Computed values

A (11-20)-oriented surface of hexagonal ZnWN2 (P63/mmc, hexagonal) (thickness t = 4.3 Å) was studied in mBEEF, where its calculated direct gap E_g,dir equals 0.253 eV.
The neutral point defect Vac(Te) (site 4 of 6) in monoclinic MgCd2Zn3Te6 (Pm, monoclinic) (periodic cell with 24 atoms) was studied in DD-r2SCANH, where its calculated largest E_g near the Fermi energy equals 2.069 eV and its calculated energy gap between occupied and unoccupied states equals 2.069 eV.
Within PET-OMat-S (machine-learned potential), a (100)-oriented surface of orthorhombic CaRhBi (Pnma, orthorhombic) (thickness t = 14.6 Å) is found to have a surface energy of 0.61 J/m2.
The point defect Pb(Sc) in monoclinic YScIn2N4 (P2/m, monoclinic) (1-in-4 replacement) was studied in DFT-PBEsol, where its energy of substitution equals 6.07 eV.
Within BEEF-vdW, tetragonal Mg2Ac4Ni2O11N (P4/mmm, tetragonal) (pair arrangement: intermediate) (remark: doubtful: it includes the strain energy of another functional's geometry) is found to have a pairwise interaction energy ΔE_int (positive = repulsive) of 0.075 eV.
rhombohedral cadmium selenide (R3m, rhombohedral) was studied in DFT-HSE06, where its calculated largest E_g near the Fermi energy equals 1.554 eV and its calculated energy gap between occupied and unoccupied states equals 1.554 eV. In the lab, CdSe (phase not stated) shows a band gap of 1.74 eV (direct, approximate).
Within rVV10, a 2D sheet of monoclinic PbSnS2 (P21/c, monoclinic) (2-layer stack) is found to have a cleavage energy of 0.59 J/m2.
orthorhombic Pt6Ni5P (Immm, orthorhombic) was studied in DFT-HSE06, where its calculated band gap E_g equals 0.00 eV.
Within PET-OMat-S (machine-learned potential), the neutral point defect Vac(Pd) (next to 2 In, 2 La and 8 Pd) in tetragonal LaPd6In (P4/mmm, tetragonal) (32-atom cell, μ_i = μ_i(pure element)) is found to have an energy of formation of 1.05 eV.
Within r2SCAN0, the neutral point defect Se(i) in rhombohedral ordered HgSe0.5Te0.5 (R3m, rhombohedral) (periodic cell with 32 atoms) is found to have a calculated largest E_g near the Fermi energy of 1.344 eV and a calculated energy gap between occupied and unoccupied states of 1.344 eV.
Within DFT-r2SCAN, the point defect Pt(Ag) in tetragonal Ba5Ag (P4/mmm, tetragonal) (1-in-4 replacement) is found to have an energy of substitution of -1.14 eV.
monoclinic Mg2Zn8Se2Te5S3 (Pm, monoclinic) was studied in PBEsol+D3(BJ), where its calculated band gap E_g equals 0.93 eV.
Within PET-OMat-S (machine-learned potential), the neutral point defect Si(Rh) (5-fold site) in hexagonal MgRh6Si4 (P-6m2, hexagonal) (33-atom cell, μ_i = μ_i(pure element)) is found to have an energy of formation of 1.19 eV.
A (110)-oriented surface of cubic VW3 (Fm-3m, cubic) (thickness t = 6.6 Å) was studied in mBEEF (remark: doubtful: it includes the strain energy of another functional's geometry), where its surface energy equals 3.50 J/m2.
Ga7BIn4P8As4 (Fmm2) was studied in DFT-r2SCAN, where its formation enthalpy equals -0.36 eV atom⁻¹.
A (010)-oriented surface of double perovskite MgLa2ZrO6 (thickness t = 8.6 Å) was studied in r2SCAN+D3(BJ), where its surface energy equals 1.49 J/m2.
A (100)-oriented surface of tetragonal thallium gallium diselenide (I4/mcm, tetragonal) (thickness t = 4.0 Å) was studied in DFT-PBEsol, where its IP equals 5.56 eV.
The point defect Pb(In) (8-fold site) in orthorhombic ordered In0.5Al0.5As (Amm2, orthorhombic) (1-in-12 replacement) was studied in MACE-MPA-0 (machine-learned potential), where its energy of substitution equals 0.04 eV.
Se substituting for As (site 2 of 2) in Ga7P3As4 (R3) (1 in 8) was studied in DFT-HSE06 (remark: doubtful: it includes the strain energy of another functional's geometry), where its energy of substitution equals 0.98 eV.
Within EAM (force field), a (001)-oriented surface of orthorhombic Au6CuAl2 (Fmmm, orthorhombic) (thickness t = 12.4 Å) is found to have a surface energy of 0.99 J/m2.
The point defect Sc(Ni) in L12 Ni3In (1-in-24 replacement) was studied in PBEsol+DMFT, where its largest long-lived d-shell local moment in the paramagnetic state equals 0.268 μ_B and its maximum instantaneous local moment of a d shell equals 1.020 μ_B.
Within DFT-PBEsol, trigonal Ti3TaGa2C2 (P3m1, trigonal) is found to have a density of states within about 0.2 eV of the Fermi energy of 0.374 states/eV per atom, a Voigt–Reuss–Hill shear modulus of 119.5 GPa, a polycrystalline Young's modulus (Hill) of 289.2 GPa, an elastic stiffness c11 of 332.9 GPa, an elastic stiffness c12 of 82.69 GPa and an elastic stiffness c13 of 95.98 GPa.
Within DFT-r2SCAN, Ge2Mg2S3Te (Cm) is found to have a volume of 21.8 Å³/atom.
Within DD-r2SCANH, monoclinic Ag2GeS3 (Cm, monoclinic) is found to have a calculated largest E_g near the Fermi energy of 1.880 eV and a calculated energy gap between occupied and unoccupied states of 1.880 eV. In experiments on Ag2GeS3 (Cmc21), the optical gap is 2.04 eV (extrapolated as for an indirect gap, at an unstated temperature, by diffuse reflectance, on a polycrystalline sample).